DFT results

formula  space group  system  method  V/N [Å³/atom]  expt.
trigonal Cu3Se2Te  P3m1  -  DFT-PBEsol  20.3  -
monoclinic Ti2V2Si3Ni  Pm  -  DFT-PBE  14.0  -
VTaC2  P-6  -  MACE-MPA-0 (machine-learned potential)  11.1  -
orthorhombic Al2In2Ba  Imm2  -  DFT-PBEsol  25.8  -
delafossite copper indium oxide  R-3m  under biaxial strain of +1.5% in the (0001) plane  DFT (r2SCAN)  14.0  unstrained CuInO2 (R-3m): volume = 13.60 Å³/atom (diffraction)
cubic InAgCu2  F-43m  -  vdW-DF-C09  15.2  -
trigonal Ge3Sn  P-3m1  -  DFT-PBEsol  25.6  -
tetragonal ZnCdTe2  I-42d  -  DFT (r2SCAN)  31.7  -
GeSi7C8  P3m1  -  DFT-PBE  10.7  -
trigonal AlGa2As3  P3m1  -  DFT-PBE  23.7  -
rhombohedral In2PI  R3m  at p = 2 GPa  MACE-MPA-0+D3(BJ) (machine-learned potential)  29.0  -
monoclinic Cd8Se3Te5  Pm  -  DFT-PBE  34.0  -
monoclinic Si5GeN8  Pm  under biaxial strain of -1.5% in the (001) plane  DFT-PBE  10.7  -
cubic Hf2CaBaO6  Fm-3m  -  DFT-PBEsol  13.9  -
tetragonal CuCdCeO4  I4mm  +0.5% uniaxial strain parallel to [110]  DFT (r2SCAN)  12.6  -
SrBaRu2O6  P4/mmm  -0.5% biaxial strain in the (001) plane  DFT-PBEsol  12.2  -
rhombohedral Co4GeSi3  R3  under biaxial strain of +1.5% in the (0001) plane  DFT-PBEsol  11.1  -
Ti3VSi3Ge  Pm  -  DFT-PBE  14.8  -
hexagonal Mn2OTe  P-6m2  -  DFT-PBE  16.5  -
Mo  Im-3m  -  DFT (r2SCAN)  15.6  volume = 15.57 Å³/atom (diffraction)
Hf3TiO8  Pmm2  -  DFT (LDA)  11.5  -
tetragonal Bi2SnTe4  I-4m2  -  DFT (r2SCAN)  35.4  -
hexagonal MoSeTe  P-6m2  under biaxial strain of +1% in the (0001) plane  DFT (LDA)  22.3  -
tetragonal WRuO5  I4mm  at p = 1.5 GPa  DFT-PBEsol  16.5  -
cubic CdMg3S4  P-43m  under biaxial strain of -4.5% in the (111) plane  DFT-PBEsol  21.8  -
tetragonal PdRuMn6N2  P4/mmm  under biaxial strain of +0.75% in the (001) plane  SevenNet-0 (machine-learned potential)  11.4  -
Au8O3S  P-42m  -  DFT-PBEsol  18.5  -
zinc-blende cadmium monoxide  -  -  DFT (LDA)  15.5  CdO (Fm-3m): volume = 12.94 Å³/atom (diffraction)
rhombohedral AlBN2  R3m  under biaxial strain of -1% in the (0001) plane  TPSS  8.2  -
α-quartz SiO2  P3121  +1% uniaxial strain along [0001]  SevenNet-l3i5 (machine-learned potential)  13.5  unstrained SiO2 (P3121): volume = 12.62 Å³/atom (diffraction)
Ga2S3  Imm2  -  PET-OMAD-S (machine-learned potential)  21.3  Ga2S3 (Cc): volume = 21.34 Å³/atom (294 K, diffraction)
cubic GeTe (germanium(II) telluride)  F-43m  -  DFT (r2SCAN)  37.7  GeTe (Fm-3m): volume = 27.27 Å³/atom (diffraction)